Calculated properties

crystal; symmetry; case; experiment; functional; remark; volume per atom [Å3/atom]
Y3Ir2AgIn3; P-62m, hexagonal; at 4 GPa; -; r2SCAN meta-GGA; -; 21.0
PbMgS2; Pmmn, orthorhombic; -; -; HSE06 hybrid DFT; -; 23.0
Pd2Ge; P63/mmc, hexagonal; -; -; PET-OMat-S (machine-learned potential); -; 15.3
MnRh; Pm-3m; -; volume 14.10 Å³/atom (diffraction); MACE-MPA-0 (machine-learned potential); -; 14.2
Ba3La3InO9; R3, rhombohedral; -; -; GGA-PBEsol; -; 18.4
Zr2CrN; P63/mmc, hexagonal; -; -; r2SCAN meta-GGA; not the ground state; 16.2
PbCu2O2; I41/amd, tetragonal; -; PbCu2O2 (C2/c): volume 15.08 Å³/atom (diffraction); GGA-PBEsol; -; 14.7
ordered Sc0.2In0.6Al0.2N; Imm2, orthorhombic; (001) in-plane biaxial strain of +2%; -; r2SCAN+SOC; -; 14.3
MgLaIrGe2; I-4m2, tetragonal; under uniaxial strain of +2.4% in the [001] direction; -; BLYP; -; 21.3
ScBiS3; P21/m, monoclinic; -; -; PET-OMat-S (machine-learned potential); -; 26.0
La4Ir3Sn; Pmm2; at 3 GPa; -; GGA-PBEsol; -; 24.1
Au2Cu; Cmcm, orthorhombic; (001) in-plane biaxial strain of -1%; -; GGA-PBEsol; -; 15.1
CaPbSn2O6; P4/mmm, tetragonal; -; -; r2SCAN meta-GGA; -; 13.3
NiPd4In; Cmmm; at 1.5 GPa; -; r2SCAN meta-GGA; -; 14.8
D022 NbNi3; -; under uniaxial strain of +2% in the [001] direction; unstrained NbNi3 (I4/mmm): volume 12.14 Å³/atom (diffraction); r2SCAN meta-GGA; -; 12.1
Nb3Mo3SnGe; R3, rhombohedral; -; -; GGA-PBEsol; -; 16.4